DFT results

According to rVV10, the (111) surface of Ba2OsH6 [Fm-3m] (9.2 Å film) has an IP of 2.7 eV.
At the r2SCAN+rVV10 level, a neutral In vacancy (10-fold site) in Ba-Sr-In compound Ba$_4$SrIn$_6$ [P-6m2, #187] (supercell of 33 atoms) shows a N(E) within ~0.4 eV of E$_F$ of 0.635 states/eV per atom.
According to r2SCAN, an In dopant on a Rh site (site 1 of 2) in Nb-Rh compound NbRh [Pmma, #51] (1 in every 12 substituted) has an a of 13.76 Å, a unit cell dimension b of 2.842 Å, a c of 4.872 Å, a doped-site bond distance d$_{avg}$, averaged over the 12 nearest neighbours of 2.859 Å and a change in cell volume per atom of 1.536 %.
At the PBEsol level, a Ge dopant on an In site in B1 indium arsenide (1 in every 16 substituted) shows an a of 5.637 Å, a doped-site bond distance d$_{avg}$, averaged over the 6 nearest neighbours of 2.719 Å and a change in cell volume per atom of -1.024 %.
At the PBEsol+D3(BJ) level, a neutral B vacancy in AlBN$_2$ [P3m1, #156] (supercell of 36 atoms) (remark: doubtful: the moment doesn't fit the electron count, so bands are partly filled on this k-mesh) shows a total spin moment m$_s$ of the cell of 1.222 μB and a highest spin moment of any atom of 0.142 μB.
At the HSE06 level, a Dy dopant on an Y site in zircon-type yttrium orthovanadate (1 in every 6 substituted) shows a theoretical energy separation between the highest filled and lowest empty states of 4.306 eV, a total spin moment m$_s$ of the cell of 5 μB and a highest spin moment of any atom of 4.944 μB.
At the r2SCAN level, CoTeBr [C2/m] (remark: doubtful) shows a CBM effective mass of 0.60 m_e.
At the r2SCAN level, the Nb-W-Rh-Al compound NbW$_2$Rh$_3$Al$_6$ [Cmmm, #65] shows an average distance from W to its 12 nearest neighbors of 2.834 Å.
At the r2SCAN level, a (010) film of Pt5In (about 8 Å thick ({110} on the underlying cubic axes)) shows a vacuum work function of 5.2 eV.
According to rMS-RPBEl, the Ta-W compound TaW$_3$ [Immm, #71] (remark: doubtful: it includes the strain energy of another functional's geometry) has a formation enthalpy of -0.1 eV atom⁻¹.
At the r2SCAN level, the (110) face of ordered LaP$_{0.2}$Sb$_{0.8}$ [I4/mmm, #139] (12.7 Å thick) shows a N(E) within ~0.2 eV of E$_F$ of 0.054 states/eV per atom.
At the optB88-vdW level, Au2Zn2Al [Cmc21] shows a N(E) within ~0.2 eV of E$_F$ of 0.209 states/eV per atom.
At the r2SCAN level, a thin (110)-oriented layer of Ag-Cu compound Ag$_3$Cu (approx. thickness: 8 Å, orientation: {100} (parent cubic basis)) shows a vacuum work function of 4.2 eV.
At the PBEsol level, the (010) face of hafnium titanium molybdenum nitride (Hf$_2$TiMoN$_2$) [Amm2, #38] (3.7 Å thick) shows a vacuum work function of 3.8 eV.
According to MACE-MPA-0 (machine-learned potential), a Sb dopant on a Te site (next to 2 Cd and 2 Hg) in Cd$_3$HgSe$_2$Te$_2$ [Cm, #8] (1 in every 8 substituted) has a substitution energy E$_{sub}$ of 1.0 eV.
According to PET-MAD-S 1.6 (machine-learned potential), the Pd-Cu-Al compound Pd$_2$CuAl$_3$ [P4/mmm, #123] (remark: without LO-TO splitting) has a highest Γ-point phonon frequency of 335 cm⁻¹.
At the HSE06 level, the (100) face of silver zinc phosphate [I-4, #82] (7.7 Å thick) shows a theoretical bandgap energy of 3.9 eV.
At the PBEsol level, the Mg-Pt compound MgPt$_3$ [Cmmm, #65] shows a formation enthalpy of -0.5 eV atom⁻¹. Experiment gives MgPt3 (Pm-3m) a formation enthalpy of -0.4612 eV/atom (powder, 298 K, solution calorimetry in tin).
At the MACE-MPA-0 (machine-learned potential) level, a Pb dopant on an Ag site in Hf-Co-Ag compound HfCo$_4$Ag [F-43m, #216] (1 in every 4 substituted) shows a substitution energy E$_{sub}$ of 0.6 eV.
At the HSE06 level, the (110) face of Ta-Ni-Al compound TaNi$_2$Al$_3$ [P4/mmm, #123] (8.1 Å thick) shows a theoretical bandgap energy of 0.0 eV.
At the vdW-DF-cx level, the (100) face of Ag-In compound Ag$_2$In$_3$ [P4/mbm, #127] (3.7 Å thick) (remark: doubtful: it includes the strain energy of another functional's geometry) shows a surface energy per unit area of 0.8 J/m².
According to r2SCAN, a Ga dopant on a Pt site in Sr-Pt-Zn compound SrPtZn [Pnma, #62] (1 in every 8 substituted) has a substitution energy E$_{sub}$ of 1.6 eV.
According to HSE06, neutral As on the S site in AgAsS [Pnma, #62] (48-atom supercell, elemental reference states) (remark: doubtful: it includes the strain energy of another functional's geometry) has an energy of formation of 1.5 eV.
At the r2SCAN level, a neutral Ir vacancy in Cu3Au-type ScIr$_3$ (supercell of 32 atoms) shows an avg. 1NN radial relaxation around the defect (+ outward, − inward) of -0.013 Å and a largest displacement magnitude among host-lattice atoms of 0.112 Å.
At the r2SCAN level, a thin (110)-oriented layer of ordered Ta$_2$W$_{0.5}$Mo$_{0.5}$ (ca. 9 Å thick, outermost tungsten exchanged for iron) shows a N(E) within ~0.2 eV of E$_F$ of 0.863 states/eV per atom.
At the LDA level, LuH2Br [R-3m] shows a CBM effective mass of 0.58 m_e.
According to optB88-vdW, a neutral Sr vacancy (next to 6 Au, 3 Ga and 3 Mg) in Sr-Mg-Au-Ga compound Sr$_3$Mg$_2$Au$_4$Ga$_2$ [P-3m1, #164] (supercell of 44 atoms) has a N(E) within ~0.4 eV of E$_F$ of 0.495 states/eV per atom.
According to HSE06, a neutral Ti vacancy (site 1 of 3) in Ti-Ga-Sn compound Ti$_5$Ga$_2$Sn [Fmmm, #69] (32-atom supercell, elemental reference states) (remark: doubtful: it includes the strain energy of another functional's geometry) has an energy of formation of 2.0 eV.
At the PBE0@PBE level, a sheet of SnSSe [P63mc] (3 layers) (remark: doubtful) shows an IP of 7.3 eV.
According to PBEsol, a Nb dopant on a Hf site (site 1 of 2) in Hf$_4$C$_2$SbAs [P-6m2, #187] (1 in every 16 substituted) has a N(E) within ~0.4 eV of E$_F$ of 0.397 states/eV per atom.
At the PBEsol level, rubidium potassium copper arsenide (Rb$_3$K$_2$CuAs$_2$) [R-3m, #166] shows a CBM effective mass of 0.19 m_e.
At the rigid-ion Morse (force field) level, LiNbO3-type ZnSnO3 [R3c] shows a volume per atom of 11 Å3/atom.